We ran DFT-r2SCAN on CuAl in Pm$\bar{3}$m, #221 and found that its V/N is 13 Å^3/atom. Experiment gives CuAl (C2/m) a volume of 14.03 Å³/atom (diffraction).
When Sn$_4$GeSi$_3$ in R3m, #160 is calculated with DFT (LDA) (remark: without LO-TO splitting), the top zone-centre optical mode is 452 cm-1.
When NbZn$_2$Ga in P4/mmm, #123 (-1.5% uniaxial strain along [100]) is calculated with PET-OMat-S (machine-learned potential), the V/N is 15 Å^3/atom.
When coloradoite (HgTe) (-2.4% biaxial strain in the (001) plane) is calculated with SOGGA (remark: without LO-TO splitting), the top zone-centre optical mode is 121 cm-1. Experimentally, HgTe (zinc blende, F-43m) has a highest zone-centre phonon of 116 cm⁻¹ (film, 1.5 K, resonant Raman scattering).